When Li4SeBr2 (R3m) is calculated with r2SCAN+D4, the formation energy is -1.56 eV per atom. When potassium tetrabromoplatinate(II) (P4/mmm) is calculated with HSE06, the computed least direct gap is 2.79 eV. We ran r2SCAN on Cs2SrTa2O7 (P-1) and found that its computed band gap is 4.61 eV. When CsBi2F7 (Cmm2) is calculated with r2SCAN, the net magnetic moment is 0.00 μB per atom. We ran r2SCAN on BLiO₄Zn₂ (Pc) and found that its volume is 10.3 Å³ per atom. When BaS₂Sn (Cc) is calculated with r2SCAN+rVV10, the volume is 29.5 Å³ per atom. Experiment gives BaS2Sn (P21/c) a volume of 28.57 Å³/atom (diffraction). When yttrium carbonate (Cm) is calculated with HSE06, the static dielectric constant is 10.4. When FK₂P₃Th₂ (P6̄m2) is calculated with r2SCAN, the formation energy is -1.67 eV per atom.